Simulation summary

SiGe2C [P-4m2] by DFT (LDA) => cell volume per atom 15.7 Å^3/atom
fcc Ca [Fm-3m] by MACE-MPA-0 (machine-learned potential) => cell volume per atom 42.6 Å^3/atom [measured: volume 43.93 Å³/atom (298 K, diffraction)]
B1 sodium iodide by PET-OMat-S (machine-learned potential) => cell volume per atom 34.9 Å^3/atom [measured: volume 33.90 Å³/atom (diffraction)]
AgIn [P-6m2] by PET-MAD-S 1.6 (machine-learned potential) => cell volume per atom 20.7 Å^3/atom
Y2ScAlN4 [R3m] by PET-OMAD-S (machine-learned potential) => cell volume per atom 12.0 Å^3/atom
corundum-type In2O3 [R-3c] by DFT-PBE => cell volume per atom 13.2 Å^3/atom [measured: volume 12.61 Å³/atom (diffraction)]
cesium hexafluorotitanate [P-3m1] by SevenNet-0 (machine-learned potential) => cell volume per atom 19.7 Å^3/atom [measured: volume 18.59 Å³/atom (295 K, diffraction)]
ordered Sn0.5Ge0.5O2 [I-4m2] by CHGNet 0.3.0 (machine-learned potential) => cell volume per atom 12.7 Å^3/atom
KFe2S3 [Cmcm] by DFT-r2SCAN (remark: doubtful) => cell volume per atom 20.2 Å^3/atom [measured: volume 22.51 Å³/atom (diffraction)]
In2GaAs3 [Cm] by PET-OMat-S (machine-learned potential) => cell volume per atom 27.6 Å^3/atom
WCrO6 [Imma] by DFT-r2SCAN => cell volume per atom 14.2 Å^3/atom
Mg2PBr [R3m] by DFT-PBE => cell volume per atom 28.3 Å^3/atom
cubic perovskite barium titanate by DFT (LDA) => cell volume per atom 12.3 Å^3/atom [measured: volume 13.61 Å³/atom (diffraction)]
PbSb2O6-type strontium metaantimonate by r²SCAN+rVV10 => cell volume per atom 14.3 Å^3/atom [measured: volume 14.35 Å³/atom (294 K, diffraction)]
Au6InSn [P4/mmm] by DFT-PBEsol => cell volume per atom 18.2 Å^3/atom
calcium diazenide [I4/mmm] by PET-OMat-S (machine-learned potential) => cell volume per atom 13.0 Å^3/atom
As2SeS2 [Cm] by rev-vdW-DF2 => cell volume per atom 22.3 Å^3/atom
GeTiO3 [R-3] by rev-vdW-DF2 => cell volume per atom 14.2 Å^3/atom
yttrium monoxide [Fm-3m] by DFT-PBE => cell volume per atom 14.0 Å^3/atom
NiSi2 [Fm-3m] by DFT-PBE => cell volume per atom 13.5 Å^3/atom [measured: volume 13.17 Å³/atom (diffraction)]
hexagonal close-packed lithium by RPBE => cell volume per atom 20.6 Å^3/atom [measured: volume 21.34 Å³/atom (78 K, diffraction)]
Sr3CaAs2H2 [Fmmm] by MACE-MPA-0 (machine-learned potential) => cell volume per atom 25.2 Å^3/atom
CoNiGeSi [Pmc2_1] by SevenNet-l3i5 (machine-learned potential) (remark: doubtful: it relaxed to a cell whose proportions differ from the given one's by over 8%) => cell volume per atom 12.6 Å^3/atom
Ti3Mo4 [C2/m] by DFT-PBE => cell volume per atom 15.9 Å^3/atom
FeCoNi2 [P4mm] by PET-OMat-S (machine-learned potential) => cell volume per atom 11.0 Å^3/atom
Ba5P4 [Pnma] by CHGNet 0.3.0+D3(BJ) (machine-learned potential) (remark: doubtful) => cell volume per atom 31.8 Å^3/atom [measured: volume 32.10 Å³/atom (diffraction)]
Bi2ScSbS3Te3 [Cm] by PET-OMat-S+D3(BJ) (machine-learned potential) => cell volume per atom 28.1 Å^3/atom
Sc2InN3 [P-3m1] by DFT-r2SCAN => cell volume per atom 11.8 Å^3/atom
Sr2HfTiO6 [Fm-3m] by vdW-DF-cx => cell volume per atom 12.9 Å^3/atom
PdNiGaAs [Pmn21] by MACE-MPA-0 (machine-learned potential) => cell volume per atom 15.3 Å^3/atom
TaWSe4 [Pmmn] by PBE+D3(BJ) => cell volume per atom 20.6 Å^3/atom
ordered NiGe0.5Si0.5 [Pmn2_1] by DFT-PBE => cell volume per atom 13.0 Å^3/atom